BiI2O2Y (P4mm) was studied in LDA (VWN), where its m_e* equals 0.23 m_0. Ag2Se3Si (P21/c) (uniaxially strained by -2.4% along [010]) was studied in DFT-PBEsol, where its lowest zone-center optical phonon frequency (negative if imaginary) equals 27.20 cm-1. Within BEEF-vdW, Al3Au4 (I4/mmm) is found to have an average volume per atom of 17.3 Å³/atom. SrMg2TeO6 (R-3) (at 5 GPa) was studied in DD-RSH-CAM, where its theoretical energy gap equals 7.28 eV. Within r2SCAN+SOC, AgNb8 (I4/mmm) (+0.5% isotropic strain within the (001) plane) is found to have a DOS within ~0.2 eV of E_F of 0.940 states/eV per atom. Within DFT-r2SCAN, rock-salt CNb ((110)-plane biaxial strain: +2%, cell clamped out of plane) is found to have a DOS within ~0.2 eV of E_F of 0.370 states/eV per atom, a Fermi velocity averaged over the Fermi surface of 8.074 10⁵ m/s, an orientationally averaged unscreened plasma frequency of 7.411 eV, an orientationally averaged ρλ figure of merit of 7.367 10⁻¹⁶ Ω m², an energy difference ΔE with respect to the unstrained lattice of 20.02 meV per atom and a direction-averaged in-plane stress σ_ip (positive for tension) of 13.56 GPa. Within PBE0, Mg2SO (Cmmm) is found to have a theoretical energy gap of 4.00 eV. MnO3Si (R-3) (+1.6% isotropic strain within the (0001) plane) was studied in DFT-r2SCAN, where its lowest zone-center optical phonon frequency (negative if imaginary) equals 169.8 cm-1. HfAu5Al (P4/mmm) was studied in DFT (LDA), where its average volume per atom equals 17.5 Å³/atom. AlPS4 (I-4) was studied in DFT-PBEsol, where its ΔH_f equals -0.58 eV/atom. Within PBEsol+D3(BJ), Hg4MgO5 (I-4) is found to have a theoretical energy gap of 0.00 eV. Hg2SiTe4 (I-42m) was studied in GLLB-SC, where its m_e* equals 0.11 m_0. Within DFT-r2SCAN, LaNiBN (P4/nmm) is found to have a second-order elastic constant C33 of 188.2 GPa, a second-order elastic constant C44 of 73.45 GPa, a ν_VRH of 0.328, a polycrystalline P-wave velocity of 5.805 km s⁻¹, a transverse acoustic velocity v_T in polycrystalline form of 2.934 km s⁻¹ and a θ_D from elastic constants of 417.0 K. Measurements on it find a Debye temperature of 412 K (polycrystal, calorimetric, heat capacity). Cd3S2Se (Immm) was studied in PET-OMAD-S (machine-learned potential), where its ΔH_f equals -0.51 eV/atom. Within BEEF-vdW, Pb2SSe2Sn (P-3m1) is found to have a bulk elastic modulus of 46 GPa. Within DFT-PBEsol, Ge2Pt3SiTi3 (P3m1) is found to have a bulk elastic modulus of 171 GPa.